Computed values

* Cs2AcLaSe4 (space group P2/m, monoclinic): DFT (r2SCAN) formation energy -2.10 eV/atom
* Mg2PdAg (space group Fm-3m, cubic): DFT (r2SCAN) resistivity ρ at 300 K 4.2 μΩ·cm
* AgZn2AlS4 (space group I-42m, tetragonal): DFT (PBEsol) (remark: without LO-TO splitting) maximum zone-center phonon frequency (no LO-TO splitting) 441 cm⁻¹
* La2MnFeO6 (space group R-3, rhombohedral): DFT (LDA) (remark: doubtful: it includes the strain energy of another functional's geometry) formation energy -2.85 eV/atom
* GeZr2C3 (space group P3m1, trigonal): DFT (PBEsol) hole effective mass (harmonic mean over directions) 1.300 mₑ, isotropic shear modulus μ (Hill approximation) 44.82 GPa, E_Hill 122.4 GPa, elastic stiffness c11 233.7 GPa, elastic stiffness c12 101.0 GPa
* Rb2MgI2Cl2 (space group I4/mmm, tetragonal): DFT (LDA) (remark: doubtful: it includes the strain energy of another functional's geometry) formation energy -1.77 eV/atom
* VMnCd (space group I4mm, tetragonal): DFT (PBEsol) cell volume per atom 14.2 Å3/atom
* Ca2AuN (space group R3m, rhombohedral): DFT (PBEsol) theoretical E_g^dir 0.706 eV
* LiCuHfBr6 (space group R3, rhombohedral), +1.5% [1-100]/[0001] shear strain: optB88-vdW elastic strain energy 0.111 meV atom⁻¹, shear stress component 0.084 GPa
* GaSc2AlN4 (space group Pmmm): hybrid DFT (HSE06) cell volume per atom 10.2 Å3/atom
* Pt3Zn (space group Fmmm): r2SCAN+SOC cell volume per atom 14.9 Å3/atom; vs measured: Pt3Zn (Pm-3m): volume = 14.75 Å³/atom (diffraction)
* Ga5As4Sb (space group I-4m2): DFT (r2SCAN) formation energy -0.39 eV/atom
* Ba2ZrSnO6 (space group I4/m): revPBE0 theoretical VBM–CBM gap 6.70 eV; vs measured: BaZr0.5Sn0.5O3 (alloy, Pm-3m): band gap = 4.2 eV (UV-vis diffuse reflectance at room temperature)
* BaLaCuSe4 (space group I4mm, tetragonal): MACE-MPA-0 (machine-learned potential) elastic stiffness c44 23.42 GPa, Poisson's ratio (Voigt–Reuss–Hill average) 0.337, longitudinal wave velocity of the polycrystalline aggregate 3.736 km/s, shear sound speed (polycrystalline) 1.855 km/s, Debye temperature (elastic) 210.3 K
* YZn2 (space group Imma): DFT (PBEsol) density of electronic states g(E) within roughly 0.4 eV on either side of the Fermi level 0.686 states/eV per atom, isotropic shear modulus μ (Hill approximation) 42.98 GPa, E_Hill 108.4 GPa, highest Γ-point phonon frequency of the simulation cell 206.1 cm⁻¹, Poisson's ratio (Voigt–Reuss–Hill average) 0.261, longitudinal wave velocity of the polycrystalline aggregate 4.569 km/s
* Ti3InN (space group Pmmm, orthorhombic): DFT (PBEsol) formation energy -1.00 eV/atom
* Sr4TiSnO8 (space group C2/m, monoclinic): LDA+U isotropic shear modulus μ (Hill approximation) 70.50 GPa, E_Hill 181.2 GPa, highest Γ-point phonon frequency of the simulation cell 818.9 cm⁻¹, Poisson's ratio (Voigt–Reuss–Hill average) 0.285, longitudinal wave velocity of the polycrystalline aggregate 6.469 km/s, shear sound speed (polycrystalline) 3.545 km/s
* Zn2SiO4-III, +3% [001]/[010] shear strain: DFT (PBEsol) frequency of the lowest Γ-point optical mode (negative values denote imaginary frequencies) 65.76 cm⁻¹
* MoIrGeSi (space group Cmmm, orthorhombic): DFT (r2SCAN) theoretical VBM–CBM gap 0.00 eV
* Pt5Ge (space group C2/m, monoclinic): DFT (r2SCAN) density of electronic states g(E) within roughly 0.2 eV on either side of the Fermi level 0.793 states/eV per atom, isotropic shear modulus μ (Hill approximation) 37.92 GPa, E_Hill 107.6 GPa, Poisson's ratio (Voigt–Reuss–Hill average) 0.418, longitudinal wave velocity of the polycrystalline aggregate 3.784 km/s, shear sound speed (polycrystalline) 1.417 km/s
* BaB2ZrO6 (space group R-3): PET-MAD-S 1.6 (machine-learned potential) cell volume per atom 13.1 Å3/atom; vs measured: BaB2ZrO6 (R3c): volume = 13.07 Å³/atom (diffraction)
* Zr3TaSi4 (space group Pm, monoclinic): DFT (LDA) density of electronic states g(E) within roughly 0.2 eV on either side of the Fermi level 0.390 states/eV per atom
* NaLuS2 (space group R-3m, rhombohedral), (0001) in-plane biaxial strain of -1.5%: DFT (PBEsol) (remark: without LO-TO splitting) maximum zone-center phonon frequency (no LO-TO splitting) 291 cm⁻¹
* InGa2BP4 (space group R3m, rhombohedral), (0001) in-plane biaxial strain of +0.5%: hybrid DFT (HSE06) theoretical VBM–CBM gap 0.84 eV
* chalcopyrite GaAlP2: PBEsol on HSE06 bands + SOC spherically averaged electron mobility μ_n (300 K) 342.6 cm²/Vs, in-plane (basal) electron mobility at 300 K 356.9 cm²/Vs, mobility of electrons parallel to the c axis at T = 300 K 314.0 cm²/Vs, average electron mobility in the strained plane at 300 K 356.9 cm²/Vs, 300 K electron mobility, perpendicular to the plane of strain 314.0 cm²/Vs, direction-averaged hole drift mobility at 300 K 150.6 cm²/Vs
* Cd3Te2Se (space group Cmc21, orthorhombic): DFT (r2SCAN) theoretical density 5.630 g/cm³, average nearest-neighbor distance 2.722 Å, length of lattice vector a 13.61 Å, lattice constant b 7.842 Å, lattice parameter c 7.423 Å, mean Se–neighbor distance (4 nearest neighbors) 2.668 Å
* BaTeF6 (space group Fm-3m): DFT (r2SCAN) cell volume per atom 25.4 Å3/atom; vs measured: BaTeF6 (Fdd2): volume = 16.11 Å³/atom (diffraction)
* Pt6AgSb (space group Fm-3m): r2SCAN+D3(BJ) density of electronic states g(E) within roughly 0.2 eV on either side of the Fermi level 0.678 states/eV per atom
* Sn2Hg4Se5Te (space group P3m1, trigonal): MS2 density of electronic states g(E) within roughly 0.4 eV on either side of the Fermi level 0.175 states/eV per atom
* Hf7ZrAl4 (space group Cm): PET-OMat-S (machine-learned potential) formation energy -0.18 eV/atom
* Cd2Be2S3Se (space group R3m, rhombohedral), uniaxial [1-100] strain of -0.5%: hybrid DFT (HSE06) theoretical VBM–CBM gap 2.62 eV
* InSiTe2S (space group C2, monoclinic): r2SCAN+D3(BJ)-ATM cell volume per atom 28.6 Å3/atom